CdBe4S5 (R3m) was studied in DFT-PBEsol, where its formation energy from the elements equals -0.91 eV atom⁻¹.

Cu4InBi (F-43m) was studied in DFT-PBEsol, where its formation energy from the elements equals 0.07 eV atom⁻¹.

ordered Ge0.25Si0.75O2 (P321) was studied in DFT-PBEsol, where its formation energy from the elements equals -2.56 eV atom⁻¹.

MgMn2O4 (I41/a) was studied in DFT-r2SCAN (remark: not the ground state), where its formation energy from the elements equals -2.38 eV atom⁻¹.

Al2BiBr (Cm) was studied in PBE+D3(BJ), where its formation energy from the elements equals -0.12 eV atom⁻¹.

ordered In0.5Ga0.5Te (I4/mcm) was studied in DFT-PBEsol, where its formation energy from the elements equals -0.19 eV atom⁻¹.

Within revPBE, In3BN4 (Pm) (remark: doubtful: it includes the strain energy of another functional's geometry) is found to have a formation energy from the elements of 0.27 eV atom⁻¹.

Within PBEsol+D3(BJ), Cs6ZnSnS6 (Cm) (remark: doubtful: it includes the strain energy of another functional's geometry) is found to have a formation energy from the elements of -1.36 eV atom⁻¹.

A sheet of FeBr2 was studied in DFT-r2SCAN, where its formation energy from the elements equals -0.80 eV atom⁻¹.

Si5C3Ge2 (Imm2) was studied in PET-OMat-S (machine-learned potential), where its formation energy from the elements equals 0.13 eV atom⁻¹.

Cr2WAlN4 (P3m1) was studied in PW91 (remark: doubtful: it includes the strain energy of another functional's geometry), where its formation energy from the elements equals -0.74 eV atom⁻¹.

Within PBEsol+D3(BJ), SnSi5C3Ge3 (P3m1) (remark: doubtful: it includes the strain energy of another functional's geometry) is found to have a formation energy from the elements of 0.37 eV atom⁻¹.

Within DFT-r2SCAN, fluorite TiO2 (Fm-3m) (remark: doubtful: it includes the strain energy of another functional's geometry) is found to have a formation energy from the elements of -3.09 eV atom⁻¹. Experiment gives TiO2 (rutile, P42/mnm) a formation enthalpy of -218 kcal/mol.

Within MACE-MPA-0 (machine-learned potential), Hf2Zr2C3N (R3m) is found to have a formation energy from the elements of -1.19 eV atom⁻¹.

ordered SrZr0.5Hf0.5O3 (P4/mcc) was studied in PW91 (remark: doubtful: it includes the strain energy of another functional's geometry), where its formation energy from the elements equals -3.44 eV atom⁻¹.

Within DFT-PBE, TiAlSb2 (P-4m2) is found to have a formation energy from the elements of 0.09 eV atom⁻¹.

wurtzite GaN was studied in DFT (LDA), where its formation energy from the elements equals -0.81 eV atom⁻¹. In experiments on it, the formation enthalpy is -160 kJ/mol (298 K, thermochemical tables).

Within DFT (LDA), Ga2BiBr (P-6m2) (remark: doubtful: it includes the strain energy of another functional's geometry) is found to have a formation energy from the elements of -0.16 eV atom⁻¹.

Within DFT (LDA), W3MoO12 (Cmmm) is found to have a formation energy from the elements of -2.41 eV atom⁻¹.

ZnTlAlO4 (R3m) was studied in SevenNet-l3i5+D3(BJ) (machine-learned potential), where its formation energy from the elements equals -1.73 eV atom⁻¹.

AuAg (P-6m2) was studied in DFT-PBE, where its formation energy from the elements equals -0.04 eV atom⁻¹. Experiment gives Ag0.5Au0.5 (alloy, Fm-3m) a formation enthalpy of -0.95 kcal/mol (solid solution).

LuSiGeNbO8 (I-4m2) was studied in DFT-r2SCAN, where its formation energy from the elements equals -2.88 eV atom⁻¹.

ScTiN2 (P4/mmm) was studied in DFT-PBE, where its formation energy from the elements equals -1.83 eV atom⁻¹.

CaOsO3 (I4/mcm) was studied in DFT-PBE, where its formation energy from the elements equals -1.69 eV atom⁻¹.